First-principles data

[r2SCAN+rVV10] TlGeI2Br (space group Cm): cell volume per atom = 38 Å^3/atom
[r2SCAN meta-GGA] TaC (space group P63/mmc): cell volume per atom = 11 Å^3/atom [measured: TaC (Fm-3m): volume 11.04 Å³/atom (diffraction)]
[r2SCAN+rVV10] lithium bismuth selenide LiBiSe2 (space group I4_1/amd): cell volume per atom = 24 Å^3/atom
[r2SCAN meta-GGA] cesium bismuth fluoride CsBiF6 (space group R-3): cell volume per atom = 19 Å^3/atom [measured: volume 18.78 Å³/atom (diffraction)]
[r2SCAN meta-GGA] intermetallic MgPt (space group P4/mmm): cell volume per atom = 16 Å^3/atom
[r2SCAN meta-GGA] Be2Al4BC3 (space group R-3m): cell volume per atom = 10 Å^3/atom
[r2SCAN meta-GGA] CaSc2NiC4 (space group Immm): cell volume per atom = 12 Å^3/atom
[r2SCAN meta-GGA] Mg3SiO4F2 (space group Pnma): cell volume per atom = 11 Å^3/atom [measured: volume 10.38 Å³/atom (296 K, diffraction)]
[r2SCAN+rVV10] intermetallic YNi2Be2 (space group I4/mmm): cell volume per atom = 13 Å^3/atom
[rev-vdW-DF2] K4Na2O (space group I4/mmm): cell volume per atom = 43 Å^3/atom
[r2SCAN+rVV10] barium tantalum oxide Ba2Ta2O7 (space group Cmcm): cell volume per atom = 15 Å^3/atom
[r2SCAN meta-GGA] Pb2TiSnO6 (space group I4mm): cell volume per atom = 13 Å^3/atom